DFT results

r2SCAN meta-GGA predicts that FeNiLaCaO6 [#7] has an average volume per atom of 11.0 Å3/atom.
r2SCAN meta-GGA predicts that intermetallic MnCo2 [#164] has an average volume per atom of 11.8 Å3/atom.
r2SCAN meta-GGA predicts that Heusler-type Mn3Si has an average volume per atom of 11.2 Å3/atom. Experiment gives it a volume of 11.67 Å³/atom (diffraction).
r2SCAN meta-GGA gives the titanium iron antimonide TiFeSb [#216] an average volume per atom of 18.0 Å3/atom.
r2SCAN meta-GGA predicts that Mn2Ir [Cmmm] has an average volume per atom of 13.8 Å3/atom.
r2SCAN meta-GGA predicts that K4(CO3)2·3H2O [#15] has an average volume per atom of 11.8 Å3/atom.
r2SCAN meta-GGA gives Sr3B2O6 [#58] an average volume per atom of 14.5 Å3/atom. In experiments on Sr3B2O6 (R-3c), the volume is 13.48 Å³/atom (diffraction).
r2SCAN meta-GGA gives Sc8Se3S4 [#12] an average volume per atom of 19.7 Å3/atom.
r²SCAN+rVV10 gives Ba2P2S5 [#29] an average volume per atom of 25.8 Å3/atom.
r2SCAN meta-GGA predicts that intermetallic ScCuIn2 [#63] has an average volume per atom of 19.7 Å3/atom.
GGA-PBEsol gives La6Ir2Pt [P-31m] an average volume per atom of 32.5 Å3/atom.
r²SCAN+U predicts that V2P3O10 [#11] has an average volume per atom of 11.7 Å3/atom.
r2SCAN meta-GGA predicts that β-Fe2O3 has an average volume per atom of 10.3 Å3/atom. In the lab, Fe2O3 (R-3c) shows a volume of 10.06 Å³/atom (diffraction).
vdW-DF-cx gives Ga2GeSe [#122] an average volume per atom of 23.9 Å3/atom.
HSE06+D3 gives ordered CdSe0.2S0.8 [#36] an average volume per atom of 25.1 Å3/atom.
r2SCAN meta-GGA gives intermetallic Fe8Ga [#148] an average volume per atom of 11.9 Å3/atom.
r2SCAN meta-GGA predicts that HoVO4 [I41/a] has an average volume per atom of 11.6 Å3/atom. Experiment gives HoVO4 (I41/amd) a volume of 13.30 Å³/atom (diffraction).
r2SCAN meta-GGA predicts that Cu3Si [P63/mmc] has an average volume per atom of 11.6 Å3/atom.
r2SCAN meta-GGA gives the vanadium nickel germanide VNi12Ge3 [#123] an average volume per atom of 11.0 Å3/atom.
r²SCANh gives the neodymium gallium antimonide NdGaSb2 [#122] an average volume per atom of 26.7 Å3/atom.
r2SCAN meta-GGA predicts that intermetallic MoPd4 [#166] has an average volume per atom of 15.0 Å3/atom.
r2SCAN meta-GGA predicts that intermetallic Li3YCu8 [#160] has an average volume per atom of 14.1 Å3/atom.
HSEsol predicts that the barium copper selenide BaCuSe2 [#129] has an average volume per atom of 24.6 Å3/atom.
r²SCAN+rVV10 predicts that CdCN2 [I-42d] has an average volume per atom of 16.0 Å3/atom. In experiments on CdCN2 (R-3m), the volume is 13.10 Å³/atom (diffraction).
r2SCAN meta-GGA gives davemaoite (CaSiO3) [#221] an average volume per atom of 9.1 Å3/atom. As measured, CaSiO3 (P-1) has a volume of 13.36 Å³/atom (diffraction).
r²SCAN+rVV10 predicts that intermetallic YMg4Pd [#51] has an average volume per atom of 22.2 Å3/atom.
r2SCAN meta-GGA predicts that the manganese cobalt gallium arsenide Mn4Co8Ga3As [#166] has an average volume per atom of 11.5 Å3/atom.
r²SCAN+rVV10 gives the silver zinc fluoride Ag3ZnF6 [#14] an average volume per atom of 13.3 Å3/atom.
r2SCAN meta-GGA gives the titanium chromium aluminum carbide TiCr2AlC2 [#194] an average volume per atom of 11.1 Å3/atom.
r²SCAN+rVV10 gives ilmenite SnTiO3 an average volume per atom of 15.2 Å3/atom.
HSE06+D3 predicts that delafossite AgInO2 [R-3m] has an average volume per atom of 14.4 Å3/atom. In the lab, AgInO2 (R-3m) shows a volume of 14.63 Å³/atom (diffraction).
r²SCAN+U gives Sc2V4O9 [C2/c] an average volume per atom of 10.7 Å3/atom.